Simulation summary

Compound	Symmetry	Case	Theory	Remark	Result	experimental value
C2H8FN4O4P	Cc	at 3 GPa	rVV10	without LO-TO splitting	highest optical phonon frequency at Γ 3525 cm⁻¹	-
Na3BiAs6Se12	P-3	-	HSE	-	cell volume per atom 28.6 Å^3/atom	-
RePt5	P-62m	-	PET-OMAD-S (machine-learned potential)	-	G_Hill 81.62 GPa; Hill-averaged Young's modulus 223.5 GPa; elastic constant C11 420.9 GPa; elastic constant C12 229.4 GPa; elastic constant C13 202.5 GPa; elastic constant C33 454.6 GPa	-
Ta4Ir5Bi5	I-4	lattice parameters set to Ta4Ir5Sb5 values	r²SCAN	-	effective mass of electrons 0.68 mₑ	-
Pt3Nb2S8	P-3m1	-	r²SCAN+D3(BJ)	-	effective mass of electrons 0.99 mₑ	-
Sc6RuSe2	P-62m	-	r²SCAN	-	heat of formation -0.94 eV/atom	-
HfZr2SiC4	P3m1	-	GGA-PBEsol	-	cell volume per atom 14.5 Å^3/atom	-
Zr3PtNiAgAl3	P-62c	-	MACE-MPA-0 (machine-learned potential)	-	compression modulus 133 GPa	-
C8H8Br4	P21/c	at 2 GPa	r²SCAN+D3(BJ)	-	cell volume per atom 11.7 Å^3/atom	C8H8Br4 (P21/c) at ambient pressure: volume = 13.40 Å³/atom (173 K, diffraction)
Fe5Ge	P4/mmm	-	GGA-PBEsol	doubtful: it relaxed to a cell whose proportions differ from the given one's by over 8%	aggregate shear-wave velocity VS 3.166 km/s; Debye temperature derived from elastic moduli 471.4 K	-
ordered Hg0.8Zn0.2Se0.2Te0.8	I-4m2	+1% biaxial strain parallel to (001)	r²SCAN	-	lattice parameter a 4.574 angstrom; lattice parameter c 31.63 angstrom; calculated density 7.311 g/cm³; average nearest-neighbor distance 2.755 angstrom; shortest Te–X distance (X in the first shell) 2.689 angstrom; longest Te–neighbour distance in the first coordination sphere 2.843 angstrom	-
MnAg7	I4/mmm	-	SevenNet-0 (machine-learned potential)	doubtful	heat of formation 0.07 eV/atom	-
NaBaVF6	P312	-1% biaxial strain parallel to (0001)	TASK	-	net magnetization 0.22 μ_B/atom	-
Ag8Bi2Sb	C2/m	-	MS0	doubtful: it includes the strain energy of another functional's geometry	heat of formation 0.11 eV/atom	-
GeH3BCl5NSi	P21/m	at 3 GPa	GLLB-SC	-	effective mass of electrons 2.61 mₑ	-
BaCu2SiSe4	I222	ε = +1.6% along [100], all other strain components zero	HSE	-	calculated E_gap 1.78 eV	unstrained BaCu2SiSe4 (P3221): band gap = 2.62 eV (powder)